Calculated properties

Calculations on Pb$_2$ZrSnO$_6$ (space group P4/mmm) with vdW-DF-cx (remark: doubtful) yield an orientationally averaged effective hole mass (harmonic average) of 0.509 m_0.
Experimentally, SrFBr (P4/nmm) has a refractive index of 1.728 (powder, at 589 nm, in the basal plane, grain immersion in white light). Calculations on PbFCl-type SrFBr with DFT (PBEsol) yield a lowest optical phonon frequency at Γ (imaginary shown as negative) of 90.93 cm-1, an average high-frequency dielectric constant of 3.329, a directionally averaged long-wavelength refractive index of 1.825 and an optical anisotropy Δn (n$_e$ − n$_o$) of -0.042.
Experimentally, LiEuSb (Pnma) has a = 7.915, b = 4.78, c = 8.367 Å (single crystal, 200 K, single-crystal X-ray diffraction, on the paper's own axes). Calculations on LiEuSb (space group Pnma) with PBE+U yield a unit-cell parameter a of 7.976 Å, a b of 4.810 Å and a lattice parameter c of 8.440 Å.
Calculations on LiCo3O6 (space group C2/m) (+2% biaxial strain in the (001) plane) with DFT (PBEsol) yield a unit-cell parameter a of 4.913 Å, a b of 8.481 Å, a lattice parameter c of 5.045 Å, a volumetric mass density of 4.680 g/cm³, a mean nearest-neighbor separation of 1.900 Å and a minimum first-shell distance around Li of 2.154 Å.
Calculations on Ti$_3$Nb$_3$Al$_2$C$_4$ (space group P3m1) (+0.5% biaxial strain in the (0001) plane) with DFT (PBEsol) yield an electronic density of states near the Fermi level (within about 0.4 eV) of 0.326 states/eV per atom, a ΔE vs. the undeformed cell of 0.658 meV per atom and an avg. in-plane stress (+ = tension) of 1.845 GPa.
Measurements on unstrained HfSiO4 (I41/amd) find a volume of 10.73 Å³/atom (diffraction). Calculations on HfSiO4 (space group Cmmm) (+0.75% uniaxial strain along [001]) with DFT (PBE) yield a volume per atom of 10.4 Å^3/atom.
With DFT (PBEsol), we obtain for Tl$_3$ZnCl$_5$ (space group I4/mcm) a volume per atom of 26.9 Å^3/atom.
With r2SCAN meta-GGA, we obtain for a sheet of In6Se5S (+2% biaxial strain in its plane) a mean nearest-neighbor separation of 2.641 Å, a geometric thickness (center to center of the outermost atoms) of 5.293 Å, a minimum first-shell distance around S of 2.556 Å and a d$_{max}$ from S to its first coordination shell of 2.572 Å.
With DFT (PBEsol), we obtain for CaNb$_2$O$_6$ (space group P4$_2$/mnm) (-1.2% biaxial strain in the (001) plane) an electron effective mass of 1.15 m_0.
With AM05, we obtain for Fe$_2$GeS$_2$Se (space group Pc) (-0.8% uniaxial strain along [001]) (remark: doubtful) an orientationally averaged effective hole mass (harmonic average) of 0.793 m_0.
With DFT (PBEsol), we obtain for ordered Cd$_{0.5}$Zn$_{0.5}$O (space group P3m1) a volume per atom of 13.9 Å^3/atom.
With RPBE, we obtain for Ba$_3$HfPb$_2$O$_9$ (space group P4/mmm) (remark: doubtful) an electronic density of states near the Fermi level (within about 0.4 eV) of 0.070 states/eV per atom.
Calculations on ordered CuCl$_{0.2}$Br$_{0.8}$ (space group I4/mmm) with DFT (PBE) yield a volumetric mass density of 5.795 g/cm³, a mean nearest-neighbor separation of 2.583 Å, a unit-cell parameter a of 3.813 Å, a lattice parameter c of 26.52 Å and a mean bond length between the Cu site and its 6 nearest neighbours of 2.682 Å.
With DFT (PBE), we obtain for GaZr (space group P$\bar{6}$m2) a lowest optical phonon frequency at Γ (imaginary shown as negative) of 97.13 cm-1.
Experiment gives unstrained ZrFe2 (Fd-3m) a volume of 14.83 Å³/atom (diffraction). Calculations on C15 ZrFe$_2$ (-2.25% uniaxial strain along [110]) with DFT (PBEsol) yield a volume per atom of 13.8 Å^3/atom.
Calculations on antiperovskite Co$_3$GaN with DFT (PBEsol) yield a magnetic moment of 0.48 Bohr magnetons per atom.